Calculated properties

Compound; Space group; Case; Theory; Remark; Result; experiment
Sr4Ag3Sn; Pmm2; -; PET-OMat-S (machine-learned potential); -; volume 33.1 Å^3/atom; -
BaYSi4; P6/mmm; -; PET-OMat-S (machine-learned potential); -; wavenumber of the lowest-lying optical phonon at the Brillouin zone centre (negative if imaginary) -88.26 cm^-1; -
Ta7Cu6; R-3m; +1.5% equibiaxial strain in (0001); r²SCAN; -; "unit cell dimension a 5.035 angstrom; length of lattice vector c 27.05 angstrom; crystal density 13.82 g/cm3; average nearest-neighbor distance 2.583 angstrom; shortest Cu–neighbor distance in the first coordination shell 2.469 angstrom; maximum first-shell bond length around copper 3.039 angstrom"; -
Cd3PtGa3Ge2; P-62m; at 6 GPa; r²SCAN; doubtful; density of states N(E) averaged over approximately EF ± 0.2 eV 0.341 states/eV per atom; -
HfTa3Nb3C7; R3m; -; SevenNet-0 (machine-learned potential); -; "C44 179.0 GPa; Poisson's ratio (Hill) 0.303; longitudinal sound velocity vl (polycrystalline) 6.513 km s⁻¹; transverse acoustic velocity vT in polycrystalline form 3.464 km s⁻¹; Debye temperature derived from elastic moduli 510.5 K"; -
W2Ir4CuNi; P4/nmm; -; PBEsol; -; density of states N(E) averaged over approximately EF ± 0.4 eV 0.678 states/eV per atom; -
EuMg2Ge2; I4/mmm; -; LDA+U+SOC; -; net magnetization 1.41 μB/atom; -
Sc2InS; P6_3/mmc; -; PBEsol; -; K0 83 GPa; -
YPd2Sn2; I4/mmm; -; PET-MAD-S 1.6 (machine-learned potential); -; volume 21.8 Å^3/atom; -
Li2MgBr4; Cmmm; -; PBEsol; -; volume 23.0 Å^3/atom; -
Nb3Cu; Pm-3n; -; HSE06; -; density of states N(E) averaged over approximately EF ± 0.2 eV 1.152 states/eV per atom; -
SbTeSe4; C2/c; -0.75% equibiaxial strain in (001); rev-vdW-DF2; -; calculated bandgap energy 0.00 eV; -
La2Zr2O7; Fd-3m; -; PBEsol; -; volume 14.0 Å^3/atom; volume = 14.35 Å³/atom (diffraction)
CsKH2I4; I422; -; SCAN; -; formation energy -0.98 eV atom⁻¹; -
PdCuSn6; R-3; -; HSE12; -; calculated bandgap energy 0.00 eV; -
Cu2SnAs2; I-42d; cell parameters taken from Cu2GeAs2; HSE06; -; calculated bandgap energy 0.00 eV; -